First-principles data

With LDA, we obtain for Al2GaMn (space group I4/mmm) a DOS near E_F (about ±0.2 eV) of 0.441 states/eV per atom, an average v_F of 3.455 10⁵ m/s, a near-E_F spin polarization of -12.06 %, a shear modulus (VRH average) of 77.81 GPa, a Young's modulus (Voigt–Reuss–Hill average) of 195.6 GPa and a C11 of 217.3 GPa.
Calculations on Au2Lu (space group P6/mmm) (+2.4% uniaxial strain parallel to [0001]) with vdW-DF-cx yield a DOS near E_F (about ±0.2 eV) of 0.595 states/eV per atom, an average v_F of 6.116 10⁵ m/s and a uniaxial stress (+ tensile, − compressive) of 3.027 GPa.
With OFR2, we obtain for TiIrGe (space group P-6m2) a DOS near E_F (about ±0.2 eV) of 0.671 states/eV per atom and an average v_F of 4.211 10⁵ m/s.
With r²SCAN, we obtain for Ni3Ru3Ge2Si2 (space group Cm) (in the unit cell of Co3Ni3Ge2Si2) a DOS near E_F (about ±0.2 eV) of 0.565 states/eV per atom.
Calculations on Fe3AlSn2 (space group P6/mmm) with PBEsol yield a DOS near E_F (about ±0.2 eV) of 0.554 states/eV per atom, a near-E_F spin polarization of -51.95 %, a shear modulus (VRH average) of 68.88 GPa, a Young's modulus (Voigt–Reuss–Hill average) of 176.0 GPa, a C11 of 239.8 GPa and a C12 of 116.2 GPa.
With HSE12, we obtain for AlCu3Nb (space group Cmcm) (+1.5% uniaxial strain parallel to [001]) a DOS near E_F (about ±0.2 eV) of 0.284 states/eV per atom.
Calculations on Pt3Mn5 (space group P4/mmm) with r²SCAN yield a DOS near E_F (about ±0.2 eV) of 0.561 states/eV per atom, a near-E_F spin polarization of -14.08 % and a maximum site-projected spin moment of 3.777 μB.
With EV93, we obtain for rutile NbO2 (space group P42/mnm) a DOS near E_F (about ±0.2 eV) of 0.499 states/eV per atom.
Calculations on TlHf2C MAX phase with AM05 yield a DOS near E_F (about ±0.2 eV) of 0.248 states/eV per atom.
Calculations on In3As2Sb (space group P-3m1) (+2.4% uniaxial strain along [0001]) with WC yield a DOS near E_F (about ±0.2 eV) of 0.487 states/eV per atom.
Calculations on Al5Ag3 (space group Cm) (under biaxial strain of +1% in the (001) plane) with HSE06 yield a DOS near E_F (about ±0.2 eV) of 0.247 states/eV per atom, a strain energy E_s of 1.617 meV atom⁻¹ and an average in-plane normal stress (+ tensile, − compressive) of 1.260 GPa.
With r²SCAN, we obtain for Mo3Rh (space group Pm-3n) a DOS near E_F (about ±0.2 eV) of 1.255 states/eV per atom, a shear modulus (VRH average) of 104.3 GPa, a Young's modulus (Voigt–Reuss–Hill average) of 278.2 GPa, a C11 of 510.3 GPa, a C12 of 164.2 GPa and a C44 of 73.33 GPa.
Calculations on NbIrCu4 (space group F-43m) with LDA yield a DOS near E_F (about ±0.2 eV) of 0.222 states/eV per atom, a shear modulus (VRH average) of 111.6 GPa, a Young's modulus (Voigt–Reuss–Hill average) of 292.6 GPa, a C11 of 422.9 GPa, a C12 of 175.8 GPa and a C44 of 104.3 GPa.
Calculations on Sn2NbSe2S4 (space group C2/m) (under biaxial strain of +1.5% in the (001) plane) with r2SCAN+D3(BJ) yield a DOS near E_F (about ±0.2 eV) of 0.246 states/eV per atom, a strain energy E_s of 2.855 meV atom⁻¹ and an average in-plane normal stress (+ tensile, − compressive) of 1.213 GPa.
With SG4, we obtain for NiNb2Sb (space group P21/m) (in the unit cell of Nb2NiAs) a DOS near E_F (about ±0.2 eV) of 0.613 states/eV per atom.
Calculations on CaMg (space group Pm-3m) with PBEsol yield a DOS near E_F (about ±0.2 eV) of 0.914 states/eV per atom, an average v_F of 5.324 10⁵ m/s, a shear modulus (VRH average) of 14.57 GPa, a Young's modulus (Voigt–Reuss–Hill average) of 36.98 GPa, a C11 of 34.21 GPa and a C12 of 22.92 GPa.
When Sn2Fe3 (R-3m) at ambient pressure is measured, the ordered moment is 2.1 μB (single crystal, for Fe, 5 K, saturation magnetization per Fe). With mBEEF, we obtain for Sn2Fe3 (space group R-3m) (pressure: 1.5 GPa) a DOS near E_F (about ±0.2 eV) of 0.422 states/eV per atom, a near-E_F spin polarization of -1.54 % and a maximum site-projected spin moment of 2.369 μB.
With PBEsol, we obtain for MgFeF6 (space group R-3) (remark: doubtful: the average over energy may be far from the value at the Fermi level itself, and can even change the other way) a DOS near E_F (about ±0.2 eV) of 0.601 states/eV per atom.
Calculations on In4NAs3 (space group P3m1) (in the unit cell of In4NP3) with WC yield a DOS near E_F (about ±0.2 eV) of 0.090 states/eV per atom.
Calculations on NiRu2Mo (space group P4/mmm) with WC yield a DOS near E_F (about ±0.2 eV) of 0.697 states/eV per atom and an average v_F of 4.439 10⁵ m/s.
With PBEsol+SOC, we obtain for D019 MoCo3 (space group P63/mmc) a DOS near E_F (about ±0.2 eV) of 0.803 states/eV per atom, a maximum site-projected spin moment of 0.338 μB and a largest orbital moment magnitude on any atom of 0.011 μB.
With HSE06, we obtain for PtAg2Sr (space group Cmcm) a DOS near E_F (about ±0.2 eV) of 0.280 states/eV per atom.
With r2SCAN+SOC, we obtain for Ta6V2Pd (space group Immm) (+1% uniaxial strain along [010]) a DOS near E_F (about ±0.2 eV) of 0.872 states/eV per atom.
Calculations on Co8Fe (space group I4/mmm) (+2% uniaxial strain parallel to [100]) with r²SCAN yield a DOS near E_F (about ±0.2 eV) of 0.695 states/eV per atom, a near-E_F spin polarization of -64.47 % and a maximum site-projected spin moment of 2.830 μB.
With vdW-DF-C09, we obtain for AgF3 (space group C2/m) (remark: doubtful: a missing or small moment may come from starting with too little spin, or none) a DOS near E_F (about ±0.2 eV) of 0.645 states/eV per atom.
With r²SCAN, we obtain for CsCl-type RuTi a DOS near E_F (about ±0.2 eV) of 0.232 states/eV per atom and an average v_F of 6.951 10⁵ m/s.
Calculations on AuCaAs (space group P-6m2) (-2.4% uniaxial strain parallel to [1-100]) with MS-PBEl yield a DOS near E_F (about ±0.2 eV) of 0.263 states/eV per atom, an average v_F of 4.818 10⁵ m/s, a strain energy E_s of 4.457 meV atom⁻¹ and a uniaxial stress (+ tensile, − compressive) of -2.682 GPa.
With LDA, we obtain for BiTe (space group F-43m) (remark: doubtful) a DOS near E_F (about ±0.2 eV) of 0.786 states/eV per atom and an average v_F of 6.489 10⁵ m/s.
With HSE06, we obtain for InS (space group Fm-3m) (pressure: 1.5 GPa) a DOS near E_F (about ±0.2 eV) of 0.413 states/eV per atom and an average v_F of 9.038 10⁵ m/s.
With WC, we obtain for Al2MoTi3 (space group P4/mmm) (pressure: 8 GPa) a DOS near E_F (about ±0.2 eV) of 0.633 states/eV per atom.
With HSE06, we obtain for AlIn2N2Sb (space group P-3m1) a DOS near E_F (about ±0.2 eV) of 0.130 states/eV per atom.
Calculations on EuZnSbF (space group P4/nmm) (+2.25% shear strain between [001] and [100]) with v2-sregTM yield a DOS near E_F (about ±0.2 eV) of 2.127 states/eV per atom, a near-E_F spin polarization of 98.79 % and a maximum site-projected spin moment of 6.554 μB.